Q: What does HSE06 hybrid DFT give for orthorhombic tridymite (silica) (C2221, orthorhombic) (-2% isotropic strain within the (100) plane)?
A: The average volume per atom is 14.7 Å3/atom.
Measurements on unstrained SiO2 (C2221) find a volume of 15.08 Å³/atom (diffraction).

Task: estimate the r2SCAN meta-GGA result for NbCo2Ti (Fm-3m, cubic).
Answer: average volume per atom 14.0 Å3/atom

Q: What does HISS give for Si2CSn (Fmm2, orthorhombic)?
A: The average volume per atom is 18.2 Å3/atom.

Q: What does PET-MAD-S 1.6 (machine-learned potential) give for Ru3Ge2 (P-3m1, trigonal)?
A: The average volume per atom is 15.0 Å3/atom.

Task: estimate the MS1 result for ZnScGaSe2STe (P1, triclinic).
Answer: average volume per atom 28.0 Å3/atom

Q: What does r2SCAN meta-GGA give for Cd6Te5Se (Cm, monoclinic) (+2.25% isotropic strain within the (010) plane)?
A: The average volume per atom is 35.0 Å3/atom.

Q: What does HSE06 hybrid DFT give for SrNiCl6 (R-3m) (remark: doubtful: it relaxed to a cell whose proportions differ from the given one's by over 8%)?
A: The average volume per atom is 29.1 Å3/atom.

Task: estimate the PET-MAD-S 1.6 (machine-learned potential) result for SrPtSn3 (Fmm2, orthorhombic).
Answer: average volume per atom 26.3 Å3/atom

Task: estimate the DFT (PBEsol) result for TaVGa (Imma, orthorhombic).
Answer: average volume per atom 14.8 Å3/atom

Q: What does r2SCAN meta-GGA give for Ga2AlBP4 (R3m, rhombohedral) (-0.75% isotropic strain within the (11-20) plane)?
A: The average volume per atom is 18.0 Å3/atom.

Q: What does HSE06 hybrid DFT give for BaSrZn2SiAl (P3m1)?
A: The average volume per atom is 27.4 Å3/atom.

Task: estimate the DFT (PBEsol) result for BaSrCdSb2 (Cmc21).
Answer: average volume per atom 34.1 Å3/atom

Q: What does DFT-LDA give for Cu2CdSiS2Te2 (C2) (+2% uniaxial strain along [001])?
A: The average volume per atom is 22.4 Å3/atom.

Task: estimate the r²SCAN+rVV10 result for LaLuNb2O8 (Cm, monoclinic) (-2% isotropic strain within the (001) plane).
Answer: average volume per atom 12.9 Å3/atom

Task: estimate the r2SCAN meta-GGA result for V3Mo3Si2 (R32, rhombohedral).
Answer: average volume per atom 13.6 Å3/atom

Task: estimate the r²SCAN+rVV10+SOC result for WAl2 (Cmcm, orthorhombic).
Answer: average volume per atom 14.9 Å3/atom

Q: What does PET-OMAD-S (machine-learned potential) give for BaCa4Cd (P4/mmm, tetragonal) (-1.5% isotropic strain within the (001) plane)?
A: The average volume per atom is 38.0 Å3/atom.

Task: estimate the r²SCAN+D3(BJ) result for Hf4S7Te (Pm).
Answer: average volume per atom 23.7 Å3/atom

Q: What does DFT (PBEsol) give for PtSiS (Pca21, orthorhombic)?
A: The average volume per atom is 16.0 Å3/atom.

Q: What does DFT-LDA give for Pb5CdS5Se (P3m1, trigonal) (uniaxial strain ε = +1% along [0001])?
A: The average volume per atom is 24.1 Å3/atom.

Q: What does DFT (PBEsol) give for KCu2As2 (I4/mmm)?
A: The average volume per atom is 18.3 Å3/atom.

Task: estimate the HSE12s result for ordered Zr2Sn0.75Ge0.25 (I4mm, tetragonal).
Answer: average volume per atom 22.2 Å3/atom

Q: What does r2SCAN meta-GGA give for Sn2TaSb3O12 (P1)?
A: The average volume per atom is 12.8 Å3/atom.

Task: estimate the DFT (PBEsol) result for Au2Na5Ag (P-4m2, tetragonal).
Answer: average volume per atom 21.6 Å3/atom